First-principles data

BaAl2HfO6 (P4/mmm, no. 123), pressurized to 20 GPa; revTPSS (remark: doubtful); hole effective mass (harmonic mean over directions): 1.667 m_0
Pb2HfZrO6 (R3m, no. 160), under uniaxial strain of +1% in the [11-20] direction, other dimensions fixed; DFT-PBE (remark: doubtful); hole effective mass (harmonic mean over directions): 0.765 m_0
In2Ga3Al3N8 (Pm, no. 6), shear strain of +1.12% between the [001] and [010] directions; DFT-PBE (remark: doubtful: the differences between the cells may be largely numerical noise or rounding); hole effective mass (harmonic mean over directions): 0.582 m_0
TaNbO5 (P21/m); DFT-PBE; hole effective mass (harmonic mean over directions): 2.350 m_0
SiO2 (Pna21); DFT-PBE (remark: doubtful); hole effective mass (harmonic mean over directions): 2.324 m_0
Ca3Zr2O7 (I4/mmm); DFT-PBE; hole effective mass (harmonic mean over directions): 1.394 m_0
CsPbBrCl2 perovskite (P4/mmm, no. 123), +2.25% uniaxial strain parallel to [001]; DFT-PBEsol; hole effective mass (harmonic mean over directions): 0.173 m_0; strain energy per atom: 2.676 meV per atom; stress along the uniaxial loading direction (positive for tension): 1.040 GPa
ScGaN2 (P-4m2), +4.5% uniaxial strain along [100], other dimensions held; DFT-PBEsol; hole effective mass (harmonic mean over directions): 1.323 m_0; strain energy per atom: 20.34 meV per atom; stress along the uniaxial loading direction (positive for tension): 11.01 GPa
InTe (P-6m2, no. 187), biaxial ε∥ = +0.75%, (0001) plane; DFT-r2SCAN; hole effective mass (harmonic mean over directions): 0.128 m_0; vs measured: unstrained InTe (tetragonal, I4/mcm): hole mass = 0.26 m_e
Se (P3_221, no. 154); r2SCAN+D3(BJ) (remark: doubtful); hole effective mass (harmonic mean over directions): 1.549 m_0; vs measured: Se (trigonal, P3121): hole mass = 1.4 m_e (density-of-states)
CsRbGe2Br6 (P4/mmm, no. 123), with the lattice vectors of CsRbSn2Br6; vdW-DF-cx; hole effective mass (harmonic mean over directions): 0.183 m_0
ordered PbS0.5Se0.5 (P3m1, no. 156); DFT (LDA); hole effective mass (harmonic mean over directions): 0.197 m_0; C11: 58.22 GPa; C12: 62.99 GPa; C13: 3.70 GPa; C33: 22.02 GPa
BaPb2S3 (P-3m1); AM05 (remark: doubtful); hole effective mass (harmonic mean over directions): 0.281 m_0
Al4P3As (R3m), +4.5% shear strain between [1-100] and [0001]; DFT-PBE; hole effective mass (harmonic mean over directions): 0.336 m_0; strain energy per atom: 5.586 meV per atom; shear stress: 1.872 GPa
half-Heusler TaFeSb; PBE+U; hole effective mass (harmonic mean over directions): 0.938 m_0; Voigt–Reuss–Hill shear modulus: 88.14 GPa; modulus of elasticity (Hill average): 226.8 GPa; C11: 334.9 GPa; C12: 97.91 GPa
KYHf2O6 (Amm2, no. 38); SCAN; hole effective mass (harmonic mean over directions): 1.577 m_0
TiSiO4 (C2, no. 5); DFT-PBEsol (remark: doubtful); hole effective mass (harmonic mean over directions): 1.660 m_0
MoS2, sheet; WC+SOC (remark: doubtful); hole effective mass (harmonic mean over directions): 0.510 m_0
Cd2HgZnTe4 (P3m1, no. 156); r2SCAN+rVV10; hole effective mass (harmonic mean over directions): 0.153 m_0
H2HfWO6 (R-3, no. 148); DFT-PBEsol; hole effective mass (harmonic mean over directions): 0.740 m_0
ScIn2AlO6 (P-6m2), on the lattice of ScGa2AlO6; DFT-r2SCAN (remark: doubtful); hole effective mass (harmonic mean over directions): 2.448 m_0
Cu2O (Pn-3m), +2.4% biaxial strain in the (110) plane; DFT-PBEsol; hole effective mass (harmonic mean over directions): 0.338 m_0; strain energy per atom: 1.521 meV per atom; mean in-plane stress σ∥ (positive = tensile): 0.895 GPa; vs measured: unstrained Cu2O (cuprite, Pn-3m): hole mass = 0.58 m_e
CdZnSSe (P3m1, no. 156), with the lattice vectors of MgZnSSe; DFT-PBE; hole effective mass (harmonic mean over directions): 0.345 m_0
InNbO4 (Cmmm, no. 65); DFT-PBE; hole effective mass (harmonic mean over directions): 1.975 m_0